* monoclinic CaV3O8 (space group C2/m): PET-OMat-S (machine-learned potential) V/N 14 Å^3/atom
* Sr2AgAl (space group P21/m): r2SCAN+SOC V/N 33 Å^3/atom
* Mg4La2PtCu (space group Amm2), (010) surface, 6.5 Å film: PET-OMAD-S (machine-learned potential) surface energy γ 0.9 J/m2
* rhombohedral ZnIn2SiO6 (space group R-3), Fe_Si center, site fraction 1/4: PBEsol+SOC M_tot per cell 2 μ_B, max. atomic spin moment ms 1.720 μ_B, magnitude of the largest atomic orbital magnetic moment 0.288 μ_B
* monoclinic Pd5Au (space group C2/m), (100) face, d_slab = 9.0 Å: HSE12 computed bandgap 0.0 eV
* triclinic In3Ga3AlSb7 (space group P1), neutral Al_In center (site 1 of 3), 28 atoms/cell: DFT-HSE06 computed widest DOS gap near the Fermi level EF 0.713 eV, computed HOMO-LUMO energy gap ΔEHL 0.713 eV
* tetragonal MgTaPd6 (space group P4/mmm), In_Mg center, site fraction 1/4: DFT-r2SCAN substitution energy E_sub -0.1 eV
* Ni2Cu7 (space group P-31m), neutral Ni vacancy, 27-atom cell, Ni-rich: DFT-HSE06 (remark: doubtful: it includes the strain energy of another functional's geometry) ΔEf 0.9 eV
* P-Ti3AlC, Nb_Ti center, site fraction 1/24: DFT-HSE06 substitution energy E_sub 0.6 eV
* tetragonal Cr5Al (space group P4/mmm), (110) face, d_slab = 8.1 Å: DFT-r2SCAN (remark: doubtful) near-Fermi-level density of states (DOS, window half-width ≈ 0.2 eV) 0.498 states/eV per atom, spin polarisation in the vicinity of the Fermi level -0.36 %, max. atomic spin moment ms 3.336 μ_B
* Ag2BiAlS4 (space group Pmn21), P substituting for S (site 1 of 3), 6.25% P: DFT-r2SCAN unit-cell parameter a 8.910 Å, unit cell dimension b 6.741 Å, c 6.373 Å, average of the 4 shortest interatomic distances from the doping site 2.474 Å, relative variation of the volume per atom 0.228 %
* monoclinic KCNSe (space group P2_1/c): DFT-HSE06 formation energy -0.4 eV/atom
* cubic V4GaSe8: DFT-PBEsol unit-cell parameter a 10.05 Å [observed: a = 10.135 Å (diffraction)]
* triclinic CuC4NH3I (space group P-1), two-dimensional crystal, layer number N = 1: HSE06+D3 thickness t measured between outermost atomic centres 5.522 Å, unit-cell parameter a 4.253 Å, unit cell dimension b 8.975 Å
* RhAg5Au3 (space group Imm2): PET-OMat-S (machine-learned potential) aggregate shear-wave velocity VS 1.489 km/s, Debye temperature from elastic constants 193.3 K
* rhombohedral WMoS3Te (space group R3m), Bi_Te center, site fraction 1/4: DFT (LDA) (remark: doubtful: the moment doesn't fit the electron count, so bands are partly filled on this k-mesh) M_tot per cell 0.580 μ_B, max. atomic spin moment ms 0.082 μ_B
* rhombohedral CaAg2Ga (space group R-3m), (11-20) face, d_slab = 11.3 Å: DFT-PBEsol near-Fermi-level density of states (DOS, window half-width ≈ 0.2 eV) 0.579 states/eV per atom
* GdPd2In (space group Fm-3m), (110) surface, 4.8 Å film: DFT-r2SCAN (remark: doubtful: it includes the strain energy of another functional's geometry) surface energy γ 0.9 J/m2
* η2-AlCu (space group C2/m), Hg_Al center (next to 3 Al and 8 Cu), 20% Hg doping: DFT-r2SCAN near-Fermi-level density of states (DOS, window half-width ≈ 0.4 eV) 0.229 states/eV per atom
* tetragonal SrCa2LaIr (space group P4/mmm), neutral V_Ca center (site 2 of 2), 30-atom cell, μi = μi(pure element): DFT-HSE06 (remark: doubtful: it includes the strain energy of another functional's geometry) ΔEf 1.3 eV
* tetragonal Pt2Al (space group I4/mmm), neutral O_i center, 27 atoms/cell: DFT-PBEsol near-Fermi-level density of states (DOS, window half-width ≈ 0.4 eV) 0.350 states/eV per atom
* rhombohedral Ta2V3W (space group R-3m), neutral Ta_W center, 24 atoms/cell: DFT-PBEsol near-Fermi-level density of states (DOS, window half-width ≈ 0.4 eV) 0.874 states/eV per atom
* OsSi (space group Pm-3m), Cu substituting for Os, 1 in 16: DFT-r2SCAN near-Fermi-level density of states (DOS, window half-width ≈ 0.4 eV) 0.195 states/eV per atom
* monoclinic ScNi8P2 (space group C2/m), (001) face, d_slab = 6.7 Å: DFT-r2SCAN ⟨dNN⟩ 2.192 Å, film thickness measured between the outermost atomic centers 4.975 Å, shortest interatomic distance 2.114 Å
* rhombohedral Fe2Co2Ni (space group R3m), (11-20) face, d_slab = 3.7 Å: MACE-MPA-0 (machine-learned potential) surface energy γ 2.3 J/m2
* monoclinic Hf2PtAu (space group P2_1/m): PET-OMAD-S (machine-learned potential) V/N 19 Å^3/atom
* tetragonal MgLa2Cu3Zn4 (space group P-4m2), neutral V_Cu center (8-fold site), 30 atoms/cell: r2SCAN+SOC (remark: doubtful: the cells may differ in a second way, such as a distortion that only some of them made, so their differences needn't come from the stated change) near-Fermi-level density of states (DOS, window half-width ≈ 0.4 eV) 0.665 states/eV per atom
* tetragonal TiCo4Al3 (space group I4/mmm), neutral V_Ti center, 32-atom cell, μi = μi(pure element): MACE-MPA-0 (machine-learned potential) ΔEf 3.3 eV
* cubic Sr2LaFeO6 (space group Fm-3m): DFT-r2SCAN (remark: not the ground state) V/N 14 Å^3/atom
* Pb2CdSn2S5 (space group R-3m), (11-20) surface, 8.1 Å film: r2SCAN+rVV10+SOC (remark: doubtful: it includes the strain energy of another functional's geometry) surface energy γ 0.3 J/m2
* CaMgSbI, Ag_Ca center in a sheet, site fraction 1/8: DFT-PBEsol (remark: doubtful: the moment doesn't fit the electron count, so bands are partly filled on this k-mesh) M_tot per cell 0.553 μ_B, max. atomic spin moment ms 0.053 μ_B
* trigonal Ir2Rh7 (space group P-31m), (11-20) face, d_slab = 9.3 Å: r2SCAN-L (remark: doubtful: it includes the strain energy of another functional's geometry) surface energy γ 2.4 J/m2